Computed values

GFN1-xTB (tight binding) gives dititanium nitride (space group P-3m1) (remark: doubtful: the cell is unstable against strain in DFT) an elastic constant C44 of 87.70 GPa, a Poisson's ratio (Hill average) of 0.305, a longitudinal speed of sound in a polycrystal of 7.983 km/s, a transverse speed of sound in a polycrystal of 4.225 km/s and an elastic Debye temperature of 612.4 K.

r²SCAN predicts that WMoN2 (space group Imm2) (-0.5% uniaxial strain along [100]) has a volume of 10.1 Å³ per atom.

MACE-MPA-0 (machine-learned potential) gives TaNbN₂ (space group P3m1) a lowest optical phonon at the zone centre (negative if imaginary) of 93.99 cm⁻¹.

Experiment gives NiGe (Pnma) a volume of 13.40 Å³/atom (diffraction). PET-OMAD-S (machine-learned potential) gives orthorhombic nickel germanide a volume of 13.1 Å³ per atom.

r²SCAN predicts that Hf2TaNbN4 (space group P3m1) (P3m1 order with 10% unlike pairs) has a density of 12.90 g/cm³, a mean distance to the nearest neighbour of 2.220 Å, a lattice constant a of 3.039 Å and a lattice constant c of 22.11 Å.

r²SCAN predicts that NaCuBr₂ (space group R-3m) has a calculated band gap of 1.81 eV.

r²SCAN gives Si4CSn3 (space group Pm) (+1.6% uniaxial strain along [100]) a lattice constant a of 5.739 Å, a lattice constant b of 3.855 Å, a lattice constant c of 7.994 Å, a density of 4.511 g/cm³, a mean distance to the nearest neighbour of 2.244 Å and a shortest distance from Si to its first shell of neighbours of 1.909 Å.

As measured, unstrained AlAs (F-43m) has a smallest direct gap of 3.02 eV (300 K). GGA-PBE predicts that WZ aluminum arsenide (+2.4% biaxial strain in the (10-10) plane) has a calculated smallest direct gap of 1.498 eV.

GGA-PBEsol predicts that CoPd2Au2Cu (space group Pm) (+2% biaxial strain in the (001) plane) has a magnetic moment of 0.38 μB per atom.

PBE+U predicts that Sr₂ScNiO₅ (space group Ima2) has a magnetic moment of 0.00 μB per atom.

GGA-PBEsol predicts that In₅N₂P₂As (space group I-4m2) (-1% biaxial strain in the (001) plane) has a volume of 21.3 Å³ per atom.

When SnO2 (tetragonal, P42/mnm) is measured, the formation enthalpy is -581 kJ/mol (293 K). r²SCAN gives tin dioxide (space group P6₂22) a formation energy of -1.36 eV per atom.

Experiment gives unstrained MnF2 (rutile, P42/mnm) an ordered moment of 5 μB (for Mn). PBE+U predicts that manganese(II) fluoride (space group P4₂/mnm) (on the lattice of NiF2) has a largest spin moment on one atom of 4.635 μB.

Measurements on unstrained GeO2 (rutile, P42/mnm) find an optical gap of 5.35 eV (direct-allowed transition). HSE06@PBE predicts that rutile GeO2 (space group P42/mnm) (+3.38% shear strain between [110] and [001]) has a calculated smallest direct gap of 3.422 eV.

MACE-MPA-0 (machine-learned potential) gives Ta2NbCo9 (space group R3m) a volume of 12.2 Å³ per atom.

PET-OMAD-S (machine-learned potential) gives LaHfPt₂ (space group Amm2) a lowest optical phonon at the zone centre (negative if imaginary) of 57.47 cm⁻¹.

As measured, SnSe (Pnma) has a band gap of 0.9 eV (indirect). HSE06@PBE gives beta-tin monoselenide a calculated band gap of 0.54 eV.

PBE+D3 gives InAlO₃ (space group R3c) (+1.5% biaxial strain in the (11-20) plane) a calculated smallest direct gap of 2.267 eV.

GGA-PBE gives Sn₂ScTaO₆ (space group P4/mmm) (on the lattice of Sn2AlTaO6) a mean distance to the nearest neighbour of 2.092 Å and a mean distance from the Sc site to its 6 nearest neighbours of 1.991 Å.

Experiment gives TiO2 (Pbca) a volume of 10.72 Å³/atom (diffraction). GFN1-xTB (tight binding) gives brookite TiO2 (space group Pbca) a volume of 9.6 Å³ per atom.

r²SCAN gives hexagonal La2O3 (space group P-3m1) (-1.6% biaxial strain in the (0001) plane) an energy relative to the unstrained cell of 6.577 meV/atom and a mean in-plane stress, positive in tension of -3.993 GPa.

GGA-PBE predicts that CaSn (space group Cmcm) (-2% uniaxial strain along [001]) has a density of states within about 0.2 eV of the Fermi level of 0.485 states/eV per atom, an energy relative to the unstrained cell of 2.600 meV/atom and a uniaxial stress, positive in tension of -1.317 GPa.

r²SCAN predicts that Ni6TlAlN2 (space group P4/mmm) (+1.5% biaxial strain in the (001) plane) has a volume of 11.2 Å³ per atom.

LDA predicts that GeSiCSn (space group P3m1) (-1.6% uniaxial strain along [11-20]) has a density of states within about 0.2 eV of the Fermi level of 0.049 states/eV per atom, an energy relative to the unstrained cell of 2.857 meV/atom and a uniaxial stress, positive in tension of -3.146 GPa.

Experimentally, KAs4O6Br (P6/mmm) has a volume of 17.91 Å³/atom (diffraction). GGA-PBE gives KAs₄O₆Br (space group P6/mmm) a volume of 19.2 Å³ per atom.

GGA-PBEsol predicts that AgGaTe2 (space group Ama2) has a density of states within about 0.4 eV of the Fermi level of 0.164 states/eV per atom and an energy relative to the I-42d order of 46.08 meV/atom.

GGA-PBEsol gives HfMo₃N₄ (space group P-3m1) (+4.5% shear strain between [1-100] and [0001]) a density of states within about 0.2 eV of the Fermi level of 0.366 states/eV per atom, an energy relative to the unstrained cell of 17.48 meV/atom and a shear stress of 12.19 GPa.

GGA-PBEsol predicts that ScIn₃O₆ (space group R3) (-1% uniaxial strain along [0001]) has a calculated band gap of 2.12 eV.

MACE-MPA-0 (machine-learned potential) predicts that Ge₃Si₃N₈ (space group C2) (remark: without LO-TO splitting) has a highest zone-center phonon of 890 cm⁻¹.

GGA-PBEsol gives Li₂FeCoO₄ (space group P2/m) a formation energy of -1.53 eV per atom.

Experiment gives Co (close-packed) a saturation moment per atom of 1.7 μB. AM05 predicts that cobalt (space group I4/mmm) has a magnetic moment of 1.74 μB per atom.

SevenNet-l3i5 (machine-learned potential) predicts that Rb₃K₃Au₂O₂ (space group P-4m2) (+2.4% uniaxial strain along [110]) has an energy relative to the unstrained cell of 1.332 meV/atom and a uniaxial stress, positive in tension of 0.546 GPa.